| formula | space group | case | theory | remark | result | experiment |
|---|---|---|---|---|---|---|
| Co3NiSi4 | R3 | - | r²SCAN | - | density of states within about 0.4 eV of the Fermi level 0.335 states/eV per atom | - |
| TiTa2Si6 | C222 | - | GGA-PBE | doubtful: it includes the strain energy of another functional's geometry | formation energy -0.5 eV/atom | - |
| Cd2Hg2S3Se | P3m1 | - | GGA-PBE | - | volume 27 Å³/atom | - |
| Ga2S3(100) surface | Imm2 | 9.1 Å thin film | HSE | - | electron affinity 3.6 eV | - |
| rhombohedral Sb(0001) surface | - | 11.0 Å thin film | GGA-PBEsol | - | surface energy 0.3 J/m2 | - |
| InGaAlAs3 | Imm2 | Se substitutional on As (SeAs) (next to 2 Al and 2 In), x_Se = 16.7% | r²SCAN | - | lattice constant a 4.122 Å; lattice constant b 4.147 Å; lattice constant c 17.76 Å; mean distance from the doped site to its 4 nearest neighbours 2.646 Å; change in volume per atom 2.906 % | - |
| CdO | Fm-3m | F substitutional on O (FO), 1 of 16 replaced | GGA-PBE | - | lattice constant a 4.800 Å; mean distance from the doped site to its 6 nearest neighbours 2.484 Å; change in volume per atom 1.299 % | - |
| beta-ZrSi(110) surface | - | 10.5 Å thin film | GGA-PBEsol | - | surface energy 2.6 J/m2 | - |
| AlCl3 | R-3c | neutral Al interstitial, 32-atom cell | PBE+D3(BJ) | doubtful | net spin moment of the cell 0.023 μB; largest spin moment on one atom 0.003 μB | - |
| BeZnSTe(010) surface | Cm | 5.8 Å thin film | HSE06@PBE | - | electron affinity 3.8 eV | - |
| Pt2Pd4Si3 | Amm2 | - | TPSS | doubtful: it includes the strain energy of another functional's geometry | formation energy -0.7 eV/atom | - |
| W3MoO12 | P4 | Ta substitutional on W (TaW) (site 1 of 3), 1 of 6 replaced | WC | - | computed widest gap near the Fermi level 0.224 eV; computed gap between filled and empty levels 0.000 eV | - |
| demicheleite-(I) (BiSI) | Pnma | - | PBEsol+D3(BJ) | - | computed band gap 1.7 eV | optical gap 1.56 eV (light polarised E parallel to c) |
| InGa5P3As3(10-10) surface | P31m | 12.0 Å thin film | PW91 | - | electron affinity 3.9 eV | - |
| Si3GeSn2 | Imm2 | - | MACE-MPA-0 (machine-learned potential) | - | formation energy 0.1 eV/atom | - |
| RuNiSi4 | P4/mmm | Pt substitutional on Ru (PtRu), 1 of 4 replaced | GGA-PBE | - | substitution energy -0.6 eV | - |
| BiSb3Te6 | Pm | - | PET-OMat-S+D3(BJ) (machine-learned potential) | - | formation energy -0.2 eV/atom | - |
| β-SbO2 | - | Ge substitutional on Sb (GeSb) (4-fold site), 1 of 12 replaced | GGA-PBEsol | - | lattice constant a 12.04 Å; lattice constant b 4.869 Å; lattice constant c 5.392 Å; mean distance from the doped site to its 4 nearest neighbours 1.942 Å; change in volume per atom -0.294 % | - |
| Li3N-type Na3N(11-20) surface | - | 6.6 Å thin film | GGA-PBEsol | doubtful | density of states within about 0.2 eV of the Fermi level 0.424 states/eV per atom | - |
| fcc Zn | - | - | MACE-MPA-0 (machine-learned potential) | - | volume 15 Å³/atom | Zn (P63/mmc): volume 15.21 Å³/atom (diffraction) |
| WMo(010) surface | Cmmm | 8.9 Å thin film | GGA-PBEsol | - | mean distance to the nearest neighbour 2.660 Å; distance between the film's outermost nuclei 6.542 Å; shortest distance between two atoms 2.652 Å | - |
| AlI3O9 | P6_3 | - | HSE06@PBE | - | computed band gap 4.7 eV | - |
| Si2CGe | R3m | (11-20) surface, 6.9 Å film | GGA-PBE | - | work function 4.5 eV | - |
| IrCo2Ni | - | (100) film, approximately 10 Å in thickness, {100}-oriented in the parent tetragonal frame, rhodium in place of the outermost cobalt | RPBE | - | density of states within about 0.2 eV of the Fermi level 1.256 states/eV per atom; spin polarisation near the Fermi level -31.95 %; largest spin moment on one atom 1.829 μB | - |
| FeB-type HfSi(100) surface | - | 3.4 Å thin film | GGA-PBEsol | - | surface energy 2.6 J/m2 | - |
| CuPt-ordered In2PAs(11-20) surface | - | 8.5 Å thin film | HSE06@PBE | - | electron affinity 3.7 eV | - |
| PbSe | - | (110) film, ~9 Å thick | HSE06@PBE | - | computed band gap 1.6 eV | - |
| NaLuO2(001) surface | I4_1/amd | 10.1 Å thin film | GGA-PBE | - | ionization energy 4.4 eV | - |
| TaNbW2S8 | P1 | Bi substitutional on W (BiW) (site 2 of 2), 1 of 4 replaced | DFT-LDA | - | density of states within about 0.4 eV of the Fermi level 0.372 states/eV per atom | - |
| Cs2TaCl6(111) surface | Fm-3m | 18.4 Å thin film | GGA-PBE | - | surface energy 0.1 J/m2 | - |
| Hf3ZrO8 | I-42m | neutral H at an interstitial site (H_i), calculated in a cell of 24 atoms | GGA-PBE | doubtful | net spin moment of the cell 0.276 μB; largest spin moment on one atom 0.025 μB | - |
| SnSiS2Se2 | - | sheet | r²SCAN | doubtful | ionization energy 6.3 eV | - |